Calculated properties

PBE+D3(BJ) run on trigonal Se (space group P3121), -0.75% biaxial strain in the (0001) plane finished: hole conductivity effective mass (directional harmonic mean) = 0.217 mₑ [measured: unstrained Se (trigonal, P3121): hole mass = 1.4 m_e (density-of-states)]
MACE-MPA-0 (machine-learned potential) run on CoC2N2S2, ultrathin sheet, +3% uniaxial strain in its plane, at right angles to a shortest lattice vector finished: strain energy per atom = 7.772 meV/atom, uniaxial stress as force per unit width (positive for tension) = 3.222 N/m
DFT-PBEsol run on monoclinic PdNi3Si4 (space group Pm) finished: N(E) within ~0.2 eV of EF = 0.260 states/eV per atom
PET-OMat-S (machine-learned potential) run on FeNiB2 (space group Amm2), +1.5% uniaxial strain along [100], other dimensions held finished: strain energy per atom = 2.265 meV/atom, longitudinal stress in uniaxial tension (+) or compression (−) = 5.970 GPa
DFT (LDA) run on InBAl2P4 (space group Pm) finished: calculated direct band gap = 0.663 eV
EAM (force field) run on FeCoNi (space group P3m1) finished: bulk modulus K = 156 GPa [measured: FeCoNi (alloy, Fm-3m): bulk modulus = 177 GPa (from single-crystal sound velocities)]
DFT-PBEsol run on delafossite CuRhO2 (space group R-3m), +1.5% biaxial strain in the (0001) plane (remark: without LO-TO splitting) finished: top zone-centre optical mode = 695 1/cm
MACE-MPA-0 (machine-learned potential) run on rhombohedral Th2Fe17 (space group R-3m) finished: frequency of the lowest Γ-point optical mode (negative values denote imaginary frequencies) = 52.97 1/cm
PET-OMat-S (machine-learned potential) run on AuCu6 (space group R-3m) finished: frequency of the lowest Γ-point optical mode (negative values denote imaginary frequencies) = 36.98 1/cm
MACE-MPA-0 (machine-learned potential) run on trigonal ordered Ge0.5Si0.5C (space group P3m1), +3.6% biaxial strain in the (11-20) plane, other dimensions held (remark: without LO-TO splitting) finished: top zone-centre optical mode = 680 1/cm
DFT-r2SCAN run on trigonal CuAl5 (space group P-3m1), -1.5% uniaxial strain along [0001] finished: N(E) within ~0.4 eV of EF = 0.337 states/eV per atom, longitudinal stress in uniaxial tension (+) or compression (−) = -2.271 GPa
RPBE run on zinc-blende AlAs (space group F-43m), +4.5% shear strain between [110] and [001] finished: calculated direct band gap = 1.487 eV [measured: unstrained AlAs (zincblende, F-43m): smallest direct gap = 3.03 eV (300 K, excitonic gap, photoluminescence)]